DFT results

PBE+D3(BJ) predicts that ordered NbW₀.₅Mo₀.₅Se₄ (space group Imm2, No. 44) has a lattice constant a of 3.349 Å, a lattice constant b of 25.25 Å, a lattice constant c of 5.801 Å, a density of 7.427 g/cm³ and a mean distance to the nearest neighbour of 2.561 Å. PBE gives TiVP₄O₁₄ (space group P1, No. 1) ((001)-plane biaxial strain: -1%) a lattice constant a of 4.841 Å, a lattice constant b of 6.887 Å, a lattice constant c of 8.216 Å, a density of 2.803 g/cm³, a mean distance to the nearest neighbour of 1.575 Å and a shortest distance from O to its first shell of neighbours of 1.519 Å. PBE predicts that ordered In₀.₅Al₀.₅P₀.₅As₀.₅ (space group Pmm2, No. 25) (0.5 GPa) has a lattice constant a of 4.097 Å, a lattice constant b of 4.127 Å, a lattice constant c of 5.831 Å, a density of 4.172 g/cm³, a mean distance to the nearest neighbour of 2.470 Å and a shortest distance from Al to its first shell of neighbours of 2.415 Å. PBE predicts that RuCuAl₄ (space group P4/nmm, No. 129) ((001)-plane biaxial strain: +2%) has a lattice constant a of 4.218 Å, a lattice constant c of 11.42 Å, a density of 4.454 g/cm³, a mean distance to the nearest neighbour of 2.539 Å, a shortest distance from Cu to its first shell of neighbours of 2.526 Å and a longest distance from Cu to its first shell of neighbours of 2.571 Å. In experiments on BaH2 (orthorhombic cotunnite-type, Pnma), a = 6.782, b = 4.16, c = 7.843 Å (298 K, Pnma setting, neutron powder diffraction, on the paper's own axes). In experiments on unstrained BaH2 (Pnma), the density is 4.21 g/cm³ (298 K). PBEsol gives BaH2 (space group Pnma) (+2.4% uniaxial strain along [100]) a lattice constant a of 6.791 Å, a lattice constant b of 4.085 Å, a lattice constant c of 7.671 Å, a density of 4.349 g/cm³, a mean distance to the nearest neighbour of 2.629 Å and a shortest distance from Ba to its first shell of neighbours of 2.554 Å. PBE gives TaVMoSi₆ (space group P2, No. 3) (1.5 GPa) a lattice constant a of 4.658 Å, a lattice constant b of 6.474 Å, a lattice constant c of 4.668 Å, a density of 6.727 g/cm³, a mean distance to the nearest neighbour of 2.513 Å and a shortest distance from V to its first shell of neighbours of 2.512 Å. PBE+D3(BJ) gives ordered In₀.₂₅Ga₀.₇₅Se₀.₅S₀.₅ (space group P3m1, No. 156) a lattice constant a of 3.755 Å, a lattice constant c of 15.90 Å, a density of 4.669 g/cm³, a mean distance to the nearest neighbour of 2.461 Å, a shortest distance from Se to its first shell of neighbours of 2.477 Å and a longest distance from Se to its first shell of neighbours of 2.478 Å. In the lab, MoP (P-6m2) shows a = 3.23, c = 3.2 Å (WC type) and a density of 7.2 g/cm³ (X-ray). PBE predicts that MoP (space group P6̄m2, No. 187) has a lattice constant a of 3.242 Å, a lattice constant c of 3.193 Å, a density of 7.250 g/cm³ and a mean distance to the nearest neighbour of 2.460 Å. PBE+D3(BJ) predicts that WMo₂S₆ (space group Cm, No. 8) (uniaxial strain ∥ [010]: +1.5%) has a lattice constant a of 15.05 Å, a lattice constant b of 3.201 Å, a lattice constant c of 6.985 Å, a density of 6.030 g/cm³, a mean distance to the nearest neighbour of 2.397 Å and a shortest distance from W to its first shell of neighbours of 2.395 Å. PBE predicts that CuNbO₃ (space group R3̄c, No. 167) ((0001)-plane biaxial strain: +1%) has a lattice constant a of 5.262 Å, a lattice constant c of 14.23 Å, a density of 5.968 g/cm³, a mean distance to the nearest neighbour of 2.015 Å, a shortest distance from O to its first shell of neighbours of 2.012 Å and a longest distance from O to its first shell of neighbours of 2.024 Å. PBE gives HgMgS2 (space group P3m1) a lattice constant a of 4.147 Å, a lattice constant c of 6.708 Å, a density of 4.804 g/cm³, a mean distance to the nearest neighbour of 2.505 Å, a shortest distance from Mg to its first shell of neighbours of 2.476 Å and a longest distance from Mg to its first shell of neighbours of 2.493 Å. PBEsol predicts that NaNF₆ (space group Fm3̄m, No. 225) (remark: doubtful) has a lattice constant a of 7.729 Å. PBE gives Pb₂SbVO₆ (space group Amm2, No. 38) a lattice constant a of 7.657 Å, a lattice constant b of 6.237 Å, a lattice constant c of 8.124 Å, a density of 5.847 g/cm³ and a mean distance to the nearest neighbour of 1.938 Å. As measured, CdSO4 (Pmn21) has a = 6.558, b = 4.698, c = 4.719 Å (diffraction, on the paper's own axes). As measured, unstrained CdSO4 (Pmn21) has a density of 4.691 g/cm³ (293 K). PBE gives α-CdSO₄ ((001)-plane biaxial strain: +1.5%) a lattice constant a of 6.669 Å, a lattice constant b of 4.944 Å, a lattice constant c of 4.831 Å, a density of 4.346 g/cm³, a mean distance to the nearest neighbour of 1.629 Å and a shortest distance from O to its first shell of neighbours of 1.485 Å. PBE predicts that Ru₂RhCoAl₄ (space group P4/mmm, No. 123) has a lattice constant a of 5.915 Å, a lattice constant c of 2.989 Å, a density of 7.492 g/cm³ and a mean distance to the nearest neighbour of 2.550 Å. r2SCAN+D3(BJ) predicts that TaWMo2Se8 (space group Pmm2) (+0.75% biaxial strain in the (010) plane) has a lattice constant a of 3.367 Å, a lattice constant b of 12.89 Å, a lattice constant c of 5.833 Å, a density of 7.798 g/cm³, a mean distance to the nearest neighbour of 2.542 Å and a shortest distance from W to its first shell of neighbours of 2.537 Å. PBE gives ZrSn₃S₈ (space group R3̄m, No. 166) (uniaxial strain ∥ [0001]: -1%) a lattice constant a of 7.479 Å, a lattice constant c of 18.05 Å, a density of 4.010 g/cm³, a mean distance to the nearest neighbour of 2.596 Å, a shortest distance from S to its first shell of neighbours of 2.594 Å and a longest distance from S to its first shell of neighbours of 2.604 Å. PBEsol predicts that ordered SrZr₀.₅Ti₀.₅O₃ (space group P4mm, No. 99) (6 GPa) has a lattice constant a of 5.582 Å, a lattice constant c of 4.036 Å, a density of 5.417 g/cm³, a mean distance to the nearest neighbour of 2.070 Å, a shortest distance from O to its first shell of neighbours of 1.825 Å and a longest distance from O to its first shell of neighbours of 2.049 Å. PBEsol gives ScAl₃O₆ (space group R3, No. 146) a lattice constant a of 4.921 Å, a lattice constant c of 13.22 Å, a density of 3.986 g/cm³ and a mean distance to the nearest neighbour of 1.888 Å. rev-vdW-DF2 gives ordered PbS₀.₈₇₅Se₀.₁₂₅ (space group Fmm2, No. 42) a lattice constant a of 8.326 Å, a lattice constant b of 8.620 Å, a lattice constant c of 23.49 Å, a density of 7.726 g/cm³ and a mean distance to the nearest neighbour of 2.721 Å. LDA gives ordered Ta₀.₅Nb₀.₅N (space group Pmm2, No. 25) (15 GPa) a lattice constant a of 2.820 Å, a lattice constant b of 2.879 Å, a lattice constant c of 4.983 Å, a density of 12.39 g/cm³, a mean distance to the nearest neighbour of 2.173 Å and a shortest distance from N to its first shell of neighbours of 2.166 Å. PBEsol predicts that Si₂GeN₄ (space group P2₁/m, No. 11) ((100)-plane biaxial strain: -2.4%) has a lattice constant a of 7.805 Å, a lattice constant b of 2.894 Å, a lattice constant c of 7.586 Å, a density of 4.081 g/cm³, a mean distance to the nearest neighbour of 1.733 Å and a shortest distance from Si to its first shell of neighbours of 1.720 Å. PBEsol gives ordered Hf₀.₂Zr₀.₈O₂ (space group I4/m, No. 87) ((001)-plane biaxial strain: -0.75%) a lattice constant a of 7.937 Å, a lattice constant c of 5.073 Å, a density of 7.310 g/cm³, a mean distance to the nearest neighbour of 2.175 Å, a shortest distance from O to its first shell of neighbours of 2.170 Å and a longest distance from O to its first shell of neighbours of 2.187 Å. PBE predicts that Ta₂VC₃ (space group P3̄m1, No. 164) (uniaxial strain ∥ [0001]: -0.8%) has a lattice constant a of 3.121 Å, a lattice constant c of 7.466 Å, a density of 11.83 g/cm³, a mean distance to the nearest neighbour of 2.175 Å, a shortest distance from Ta to its first shell of neighbours of 2.196 Å and a longest distance from Ta to its first shell of neighbours of 2.235 Å. PBEsol predicts that Zn2STe (space group R3m) (+1.6% biaxial strain in the (0001) plane) has a lattice constant a of 4.111 Å, a lattice constant c of 19.67 Å, a density of 5.025 g/cm³, a mean distance to the nearest neighbour of 2.414 Å, a shortest distance from Zn to its first shell of neighbours of 2.313 Å and a longest distance from Zn to its first shell of neighbours of 2.623 Å. r2SCAN predicts that Hf3TiNb2N6 (space group P-3m1) (-0.75% biaxial strain in the (0001) plane) has a lattice constant a of 3.120 Å, a lattice constant c of 15.48 Å, a density of 10.86 g/cm³, a mean distance to the nearest neighbour of 2.201 Å, a shortest distance from N to its first shell of neighbours of 2.185 Å and a longest distance from N to its first shell of neighbours of 2.259 Å. r2SCAN+rVV10 predicts that SnCuS₂ (space group P4mm, No. 99) (2 GPa) has a lattice constant a of 4.577 Å, a lattice constant c of 11.68 Å, a density of 5.013 g/cm³, a mean distance to the nearest neighbour of 2.448 Å and a mean distance from the Cu site to its 4 nearest neighbours of 2.312 Å. Measurements on unstrained TiS2 (CdI2 type, P-3m1) find a density of 3.242 g/cm³ (single crystal, measured density). Measurements on unstrained TiS2 (P-3m1) find a = 3.4 Å (powder X-ray diffraction). PBE+D3(BJ) gives TiS₂ (space group P3̄m1, No. 164) ((0001)-plane biaxial strain: +1.2%) a lattice constant a of 3.396 Å, a lattice constant c of 5.487 Å, a density of 3.393 g/cm³, a mean distance to the nearest neighbour of 2.417 Å, a shortest distance from S to its first shell of neighbours of 2.417 Å and a longest distance from S to its first shell of neighbours of 2.417 Å. PBEsol gives FePtPdNi (space group Pmmm, No. 47) a lattice constant a of 3.620 Å, a lattice constant b of 3.787 Å, a lattice constant c of 3.807 Å, a density of 13.24 g/cm³, a mean distance to the nearest neighbour of 2.619 Å and a shortest distance from Fe to its first shell of neighbours of 2.619 Å. PBE+U predicts that Gd₂Pd₇P₄ (space group Pmn2₁, No. 31) has a lattice constant a of 4.008 Å, a lattice constant b of 9.870 Å and a lattice constant c of 11.07 Å. PBEsol gives Ca₃MnO₄ (space group C2/m, No. 12) a lattice constant a of 10.93 Å, a lattice constant b of 3.320 Å, a lattice constant c of 5.742 Å, a density of 3.869 g/cm³, a mean distance to the nearest neighbour of 2.310 Å and a β of the conventional cell of 99.73 °. PBEsol gives ordered Ta₀.₅Nb₀.₅Te₄ (space group P422, No. 89) a lattice constant a of 6.470 Å, a lattice constant c of 6.779 Å, a density of 7.577 g/cm³ and a mean distance to the nearest neighbour of 2.862 Å.